DFT results

With r2SCAN, we obtain for Sc$_{3}$MgO (space group Pm) a mean atomic volume of 20 Å^3/atom.

Calculations on Y$_{4}$Se$_{3}$S$_{2}$ (space group C2/m) with r2SCAN+rVV10 yield a mean atomic volume of 25 Å^3/atom.

Calculations on TlNiInCl$_{6}$ (space group P312) with r2SCAN+U+rVV10 yield a mean atomic volume of 28 Å^3/atom.

Calculations on La$_{4}$CoAu$_{2}$ (space group C2/m) with r2SCAN yield a mean atomic volume of 29 Å^3/atom.

Calculations on Ti$_{4}$In$_{3}$Al (space group P4/mmm) with r2SCAN yield a mean atomic volume of 18 Å^3/atom.

Calculations on KCr(CO$_{3}$)$_{2}$ (space group R$\bar{3}$) with r2SCAN+U yield a mean atomic volume of 12 Å^3/atom.

Calculations on KInF3 (space group C2/m) with r2SCAN yield a mean atomic volume of 18 Å^3/atom.

Calculations on YSc3 (space group Imm2) with r2SCAN yield a mean atomic volume of 27 Å^3/atom.

With r2SCAN, we obtain for RbCr(SeO$_{4}$)$_{2}$ (space group P$\bar{3}$) a mean atomic volume of 15 Å^3/atom.

Calculations on Y$_{4}$CuPSe$_{2}$ (space group P2/m) with r2SCAN yield a mean atomic volume of 24 Å^3/atom.

With r2SCAN+rVV10, we obtain for C$_{6}$H$_{3}$N$_{5}$ (space group P2$_{1}$/c) a mean atomic volume of 11 Å^3/atom. In experiments on it, the volume is 11.39 Å³/atom (100 K, diffraction).

With r2SCAN+rVV10, we obtain for C$_{12}$H$_{17}$Cl$_{2}$N$_{2}$O$_{3}$Re (space group P1) a mean atomic volume of 10 Å^3/atom.

With r2SCAN, we obtain for BaYB$_{12}$ (space group P4/mmm) a mean atomic volume of 10 Å^3/atom.

With r2SCAN, we obtain for MgPtCuAu (space group Pmmm) a mean atomic volume of 15 Å^3/atom.

With r2SCAN+U, we obtain for CuCoCrF6 (space group P-31c) a mean atomic volume of 12 Å^3/atom.

With r2SCAN, we obtain for HfCo$_{2}$Zn (space group Fm$\bar{3}$m) a mean atomic volume of 14 Å^3/atom.

Calculations on Ce$_{2}$Hf$_{2}$O$_{5}$S$_{2}$ (space group I4/mmm) with r2SCAN yield a mean atomic volume of 17 Å^3/atom.

Calculations on CrFe$_{6}$B$_{2}$ (space group Immm) with r2SCAN yield a mean atomic volume of 10 Å^3/atom.

With r2SCAN, we obtain for BaLaMg$_{2}$Sn$_{2}$ (space group P$\bar{3}$m1) a mean atomic volume of 31 Å^3/atom.

With r2SCAN+U, we obtain for CsPuCl$_{5}$ (space group Immm) a mean atomic volume of 35 Å^3/atom.

Calculations on RbCrPuO$_{6}$ (space group P2$_{1}$) with r2SCAN+U yield a mean atomic volume of 19 Å^3/atom.

Calculations on CsK$_{2}$LaV$_{2}$O$_{8}$ (space group P2$_{1}$/m) with r2SCAN yield a mean atomic volume of 17 Å^3/atom.

With r2SCAN+U, we obtain for Mn$_{2}$(SO$_{3}$)(OH)$_{2}$ (space group Pnma) a mean atomic volume of 11 Å^3/atom. When Mn2(SO3)(OH)2 (Pnma) is measured, the volume is 10.96 Å³/atom (293 K, diffraction).

Calculations on Tl$_{2}$In$_{2}$TeSe$_{3}$ (space group Fmm2) with r2SCAN+rVV10 yield a mean atomic volume of 29 Å^3/atom.

With r2SCAN+rVV10, we obtain for As2 Au3 K2 Rb1 (space group R-3m) a mean atomic volume of 27 Å^3/atom.

With r2SCAN, we obtain for BaCaSn (space group P-62m) a mean atomic volume of 38 Å^3/atom.

With r2SCAN, we obtain for Ce$_{2}$Ni$_{5}$B$_{4}$ (space group C2/m) a mean atomic volume of 12 Å^3/atom.

Calculations on Y$_{8}$CSe$_{3}$S$_{4}$ (space group R$\bar{3}$m) with r2SCAN yield a mean atomic volume of 22 Å^3/atom.

With r2SCAN+rVV10, we obtain for GeSe (space group I4/m) a mean atomic volume of 25 Å^3/atom. As measured, GeSe (Pnma) has a volume of 22.91 Å³/atom (diffraction).

Calculations on Cs$_{3}$Ho$_{3}$PuS$_{8}$ (space group R$\bar{3}$m) with r2SCAN+rVV10 yield a mean atomic volume of 30 Å^3/atom.

Calculations on Ba$_{4}$SbPCl$_{2}$ (space group P2/m) with r2SCAN+rVV10 yield a mean atomic volume of 37 Å^3/atom.

With r2SCAN, we obtain for Sc$_{3}$IrZn$_{2}$ (space group Cmmm) a mean atomic volume of 18 Å^3/atom.